First-principles data

We ran r²SCAN on AgB3O5 (space group Pna2_1, no. 33) and found that its average Ag Bader charge is 0.70 e, its average B Bader charge is 2.44 e and its average O Bader charge is -1.60 e.
We ran r²SCAN on Y4Mg3Fe2 (space group P2/m) and found that its avg. Bader vol. (Y) is 21.3 Å^3, its avg. Bader vol. (Mg) is 25.2 Å^3 and its avg. Bader vol. (Fe) is 31.1 Å^3.
We ran r²SCAN on SrCaAuSi3 (space group Fmmm, no. 69) and found that its volume-normalised absorption cross-section of a small spherical particle in water over 400–700 nm is 9.7 μm²/μm³ and its volume-normalised absorption cross-section of a small spherical particle in water over 700–1350 nm is 6.5 μm²/μm³.
When KHfS3 (space group C2/c, no. 15) is calculated with r2SCAN+rVV10, the electron band mass is 1.20 m0.
When BaHg2Tl2 (space group P4_2/mnm, no. 136) is calculated with r²SCAN, the CIE L* is 84, the a* is -1, the b* is 1 and the chroma in the CIE L*a*b* colour space is 1.
When YRhPdGe2 (space group P4/nmm, no. 129) is calculated with r²SCAN, the Ge 4s orbital occupancy per atom is 1.4, the band center ε_4s − EF of occupied Ge states is -9.22 eV, the Ge 4p orbital occupancy per atom is 2.8 and the band center ε_4p − EF of occupied Ge states is -3.71 eV.
When Eu5SiO4Cl6 (space group C2/c, no. 15) is calculated with r²SCAN, the enthalpy of formation is -3.0 eV per atom.
We ran r²SCAN on EuNb2V2O11 (space group R-3m, no. 166) and found that its EFG Vzz (Eu) is -25.5 ×10²¹ V/m², its η of the EFG at Eu is 0.07, its size of the Eu NMR quadrupolar coupling CQ is 556 MHz, its highest ν_NQR(Eu) is 167 MHz, its EFG Vzz (Nb) is -1.07 ×10²¹ V/m² and its η of the EFG at Nb is 0.06.
We ran r²SCAN on Tb2Ru3Si5 (space group Ibam, no. 72) and found that its density of electronic states at εF is 0.16 per eV per atom.
We ran r²SCAN on BaSrAu (space group Pbca) and found that its size of the Sr NMR quadrupolar coupling CQ is 35.5 MHz and its highest ν_NQR(Sr) is 5.88 MHz.
When Ni3GaGe3 (space group R-3) is calculated with r²SCAN, the imaginary dielectric function ε2 (interband only) at 3 eV is 12 and the imaginary dielectric function ε2 (interband only) at 5 eV is 16.
When ZnInGaTe3S (space group P1, no. 1) is calculated with r2SCAN+rVV10, the conduction-band effective mass at 11° from [11−1] is 0.18 m0, the conduction-band effective mass at 18° from [101] is 0.22 m0 and the conduction-band effective mass at 24° from [011] is 0.36 m0.
We ran r2SCAN+U on fluorite NpO2 and found that its volume per atom is 13 Å^3/atom. In the lab, it shows a volume of 13.37 Å³/atom (diffraction).
When V2FeRh (space group P4/mmm, no. 123) is calculated with r²SCAN, the average V Bader charge is 0.95 e, the average Fe Bader charge is -0.73 e and the average Rh Bader charge is -1.17 e.
We ran r²SCAN on RbLiZrF6 (space group P-31c, no. 163) and found that its electron density-of-states effective mass is 48 m0, its electron effective density of states (Nc) at 300 K is 8.4e+21 cm^-3, its spacing of the two lowest CBs is 0.00 eV, its hole mass is 22 m0, its hole DOS effective mass is 29 m0 and its VB effective density of states at 300 K is 4e+21 cm^-3.
When Ta2W (space group Cmcm, no. 63) is calculated with r²SCAN, the volume per atom is 17 Å^3/atom.
We ran r²SCAN on K2ZnSi2O6 (space group C222_1, no. 20) and found that its effective electron mass in the c direction is 0.46 m0, its effective mass of electrons along the crystallographic b axis is 0.47 m0 and its me*[100] is 0.48 m0.
When NaTiGe(PO4)3 (space group R-3, no. 148) is calculated with r²SCAN, the energy separation between the two highest valence bands is 0.00 eV.
When Li3PdSc3O8 (space group R-3m, no. 166) is calculated with r²SCAN, the EFG Vzz (Li) is 0.087 ×10²¹ V/m², the η of the EFG at Li is 0.08, the size of the Li NMR quadrupolar coupling CQ is 0.084 MHz, the highest ν_NQR(Li) is 0.042 MHz, the EFG Vzz (Sc) is 3.28 ×10²¹ V/m² and the η of the EFG at Sc is 0.31.
We ran r2SCAN+rVV10 on RbEuSb (space group P4/nmm, no. 129) and found that its Rb 4p orbital occupancy per atom is 6.0, its occupied Rb 4p band center relative to the valence band maximum is -12.85 eV, its Eu 5d orbital occupancy per atom is 1.4, its Eu 4f orbital occupancy per atom is 6.9, its occupied Eu 4f band center relative to the valence band maximum is -0.09 eV and its Sb 5s orbital occupancy per atom is 1.6.
We ran r²SCAN on Zr5CP3 (space group P6_3/mcm, no. 193) and found that its average Zr Bader charge is 1.47 e, its average C Bader charge is -1.93 e and its average P Bader charge is -1.80 e.
We ran r2SCAN+U on CeMn3Cr4O12 (space group Im-3, no. 204) and found that its avg. Bader vol. (Ce) is 15.5 Å^3, its avg. Bader vol. (Mn) is 8.9 Å^3, its avg. Bader vol. (Cr) is 7.4 Å^3 and its avg. Bader vol. (O) is 11.0 Å^3.
When C17H13ClCuN2O6 (space group P-1, no. 2) is calculated with r2SCAN+rVV10, the dNN(H–C) is 1.08 Å, the dNN(C–O) is 1.25 Å, the dNN(N–C) is 1.33 Å, the shortest C–C bond length is 1.37 Å, the dNN(O–Cl) is 1.44 Å and the dNN(Cu–O) is 1.91 Å.
When Ti5Pd9P7 (space group Amm2) is calculated with r²SCAN, the avg. Bader vol. (Ti) is 9.9 Å^3, the avg. Bader vol. (Pd) is 15.9 Å^3 and the avg. Bader vol. (P) is 16.0 Å^3.